Simulation summary

Cd2HfTiO6 (R3), -1.5% uniaxial strain along [0001]
functional: r2SCAN
volume: 12.4 Å^3/atom

Ga2SeS (R3m, no. 160), biaxial ε∥ = -1%, (0001) plane
functional: rev-vdW-DF2
volume: 23.0 Å^3/atom

chalcopyrite cadmium silicon arsenide, biaxial ε∥ = -0.75%, (100) plane
functional: PBEsol
volume: 23.6 Å^3/atom

C6H4F8N2O6 (P-1), at 2 GPa
functional: rVV10
remark: doubtful: the cell isn't fully relaxed
volume: 9.5 Å^3/atom
lab value: C6H4F8N2O6 (P-1) at ambient pressure: volume 11.69 Å³/atom (293 K, diffraction)

Hg2Zn3S5 (R3m)
functional: r2SCAN
volume: 22.0 Å^3/atom

La6C2BiSb (Fm-3m)
functional: AM05
volume: 27.1 Å^3/atom

DyHO2 (P21/m, no. 11)
functional: PBEsol
volume: 10.8 Å^3/atom

carbon disulfide (CS2) (P63/mmc, no. 194), external pressure of 1.5 GPa
functional: rVV10
volume: 14.0 Å^3/atom

Ti2RuSi2 (P4/mbm, no. 127), -1.6% strain applied along the [100] axis
functional: r2SCAN
volume: 14.5 Å^3/atom

Ba2TiTaO6 (Fm-3m, no. 225), external pressure of 3 GPa
functional: WC
volume: 13.0 Å^3/atom

ZrTi2N3 (I4/mmm, no. 139)
functional: PET-OMAD-S (machine-learned potential)
volume: 10.3 Å^3/atom

Cu2Ni3Sn2 (C2/m, no. 12)
functional: PET-OMat-S (machine-learned potential)
volume: 16.0 Å^3/atom